Simulation summary

vdW-DF-cx run on BiSb (P2/c), +1% biaxial strain in the (001) plane finished: theoretical E_g = 0.00 eV
HSE06@PBE run on InS, atomically thin sheet, +3% biaxial strain in its plane finished: theoretical E_g = 2.19 eV
PBE+D3(BJ) run on Cu6STe5 (Pmm2) finished: theoretical E_g = 0.00 eV
HSE06@PBE run on beta-Si3N4 finished: theoretical E_g = 5.78 eV; vs experimental value: Si3N4 (amorphous): band gap = 5.0 eV (approximate value)
DFT (LDA) run on MoB-type WB finished: theoretical E_g = 0.00 eV; vs experimental value: band gap = 0 eV (a metal, no gap)
DFT (PBE) run on CsKClI (R3m), +2.25% shear strain between [1-100] and [0001] finished: theoretical E_g = 3.79 eV
DFT (PBE) run on Ru3IrO8 (Cmmm), -2% biaxial strain in the (010) plane finished: theoretical E_g = 0.00 eV
r²SCAN+rVV10 run on cubic SrTiO3, +4.5% biaxial strain in the (001) plane finished: theoretical E_g = 2.05 eV; vs experimental value: unstrained SrTiO3 (Pm-3m): band gap = 3.2 eV (powder, photoelectrochemical photocurrent spectrum)
DFT (PBEsol) run on LaB6 (Pm-3m), +1.5% uniaxial strain along [001] finished: theoretical E_g = 0.00 eV
PBE0@PBE run on Ge5HfN8 (Pm) finished: theoretical E_g = 3.55 eV
HSE06@PBE run on Sn4Se5S3 (Cm), -1% uniaxial strain along [100] finished: theoretical E_g = 1.05 eV
HSE06@PBE run on NaKTaNbO6 (R3) finished: theoretical E_g = 6.10 eV